Calculated properties

Calculations on ZrAuIn (P63mc) with HSE (remark: doubtful: it includes the strain energy of another functional's geometry) yield a heat of formation of -0.52 eV per atom. With HSE, we obtain for Br substituting for Se (next to 1 Mg, 3 Pb and 2 Sn) in MgPb2SnSe4 (P-1) (1 in 16) a calculated widest gap in the density of states around EF of 0.706 eV and a calculated highest occupied to lowest unoccupied eigenvalue gap of 0.000 eV. Calculations on Hg substituting for In in Ca5In2 (C2/c) (1 in 8) with HSE yield a N(E) within ~0.4 eV of EF of 0.495 states/eV per atom. With vdW-DF2, we obtain for a (101̄0)-oriented slab of MgCu₃Zn₂ (about 11 Å thick) a N(E) within ~0.2 eV of EF of 0.359 states/eV per atom. Calculations on Lu substituting for Sc (site 1 of 2) in YSc4In2N7 (C2/m) (8.33% Lu) with HSE yield a calculated widest gap in the density of states around EF of 1.938 eV and a calculated highest occupied to lowest unoccupied eigenvalue gap of 1.938 eV. With HSE, we obtain for the (10-10) surface of C14 TiCr2 (P63/mmc) (4.2 Å film) (remark: doubtful: it includes the strain energy of another functional's geometry) a surface energy per unit area of 3.11 J m⁻². With HSE03+SOC, we obtain for the (101̄0) TiIrPt surface (P6₃/mmc, No. 194) (11.3 Å film) a work function Φ of 3.83 eV. Calculations on FeNi₃Ga₁₂ (Amm2, No. 38) with MACE-MPA-0 (machine-learned potential) yield a volume of 16.3 A^3/atom. Calculations on a (001)-oriented slab of Ba₄PtP (about 10 Å thick (on the ordered crystal's own axes), with Rh for the outermost Pt) with HSE yield a net magnetic moment μ of 0.06 μB per atom. Calculations on the point defect H_{O} (site 4 of 5) in α-strontium metasilicate (1 in 18) with r2SCAN+D3(BJ)-ATM (remark: doubtful: it includes the strain energy of another functional's geometry) yield a ΔE_sub of 7.42 eV. Calculations on the point defect Sb_{Si} (6-fold site) in TiTaSi (P31m, No. 157) (1 in 9) with optB86b-vdW (remark: doubtful: it includes the strain energy of another functional's geometry) yield a ΔE_sub of 2.05 eV. With HSE, we obtain for the (110) surface of TiW4 (I4/m) (5.0 Å film) (remark: doubtful: it includes the strain energy of another functional's geometry) a surface energy per unit area of 4.15 J m⁻². Calculations on V₆CrGe (Pm3̄, No. 200) with r²SCAN yield a cell parameter a of 4.704 Å. With r²SCAN, we obtain for the (110) surface of NbCo2Cu (Fm-3m) (6.1 Å film) a work function Φ of 4.65 eV. Calculations on Mg8Au3Bi2 (Cmmm) with r²SCAN yield a N(E) within ~0.4 eV of EF of 0.254 states/eV per atom. Calculations on the point defect Al_{Zn}⁰ (site 1 of 3) in Sr₂Zn₄InAl₃ (P4̄m2, No. 115) (30-atom cell) with HSE03 yield a N(E) within ~0.4 eV of EF of 0.317 states/eV per atom. With r2SCAN+SOC, we obtain for the point defect C_{B} (10-fold site) in Mo₅B₃ (Fmmm, No. 69) (1 in 12) a N(E) within ~0.4 eV of EF of 0.505 states/eV per atom. With LDA, we obtain for a sheet of Sn4SSe7 (Cm) (1 layer) (remark: doubtful) an ionisation energy of 6.03 eV. With r2SCAN+D3(BJ), we obtain for gallium telluride (GaTe) (R3̄m, No. 166) a cell parameter a of 4.084 Å, a unit cell dimension c of 25.30 Å, a ρ_calc of 5.381 g/cm³, an average distance from each atom to its closest neighbor of 2.541 Å and an average distance from Ga to its 4 nearest neighbors of 2.603 Å. When GaTe (monoclinic, C2/m) is measured, the density is 5.44 g/cm³. Calculations on the (010) surface of InGa2P2Sb (Cm) (6.2 Å film) with PET-OMAD-S (machine-learned potential) yield a surface energy per unit area of 0.67 J m⁻². With r²SCAN, we obtain for the (11-20) surface of RuPt (P-6m2) (4.1 Å film) a work function Φ of 5.14 eV. Calculations on the point defect Mo_{Hf} in dihafnium sulfide (Hf₂S) (P6₃/mmc, No. 194) (1 in 16) with r²SCAN yield a cell parameter a of 3.347 Å, a unit cell dimension c of 11.72 Å, an average bond length at the dopant site (3 nearest neighbors) of 2.496 Å and a relative change in volume per atom of -1.600 %. With HSE, we obtain for Ta₃WCo₆ (P1, No. 1) (remark: doubtful: it includes the strain energy of another functional's geometry) a ΔE_mix vs. Fdd2 Ta₂Co₃ and Fdd2 W₂Co₃ of -6.213 meV/atom. With r²SCAN, we obtain for the (1 1 0) Sc₅As₄Se surface (I4/m, No. 87) (6.0 Å film) a surface energy per unit area of 1.26 J m⁻². With HSE, we obtain for a neutral Ge vacancy (site 4 of 5) in Ge5Si7C4 (P1) (32-atom cell) a N(E) within ~0.4 eV of EF of 0.117 states/eV per atom. With MACE-MPA-0 (machine-learned potential), we obtain for the (1 0 0) Ti₂NiAs surface (P2₁/m, No. 11) (9.3 Å film) a surface energy per unit area of 1.61 J m⁻². With r²SCAN, we obtain for the point defect In_{Se}⁰ (site 2 of 3) in a sheet of In₈Te₂Se₃S₃ (32-atom cell, from the pure elements) a formation enthalpy of 2.78 eV. With PBEsol+SOC, we obtain for the (1 0 1) U₂N₂Te surface (I4/mmm, No. 139) (11.0 Å film) a surface energy per unit area of 1.31 J m⁻². With r2SCAN+D3(BJ)-ATM, we obtain for AgSn (I4/m, No. 87) a N(E) within ~0.2 eV of EF of 0.359 states/eV per atom. Calculations on Re substituting for Zn in ZnMoO4 (P2/c) (1 in 4) with r²SCAN yield a calculated widest gap in the density of states around EF of 1.356 eV and a calculated highest occupied to lowest unoccupied eigenvalue gap of 0.173 eV. Experimentally, ZnMoO4 (P2/c) has an optical gap of 3.17 eV (at an unstated temperature, by optical absorption, on a powder of microcrystals). Calculations on Co₃Ni (Pmmn, No. 59) with HSE yield a calculated Eg of 0.00 eV. Calculations on the point defect Mg_{In} (site 2 of 4) in In₄Al₄P₃As₅ (Cm, No. 8) (1 in 8) with r²SCAN yield a cell parameter a of 13.61 Å, a lattice parameter b of 4.039 Å, a unit cell dimension c of 14.39 Å, an average bond length at the dopant site (4 nearest neighbors) of 2.577 Å and a relative change in volume per atom of -0.505 %.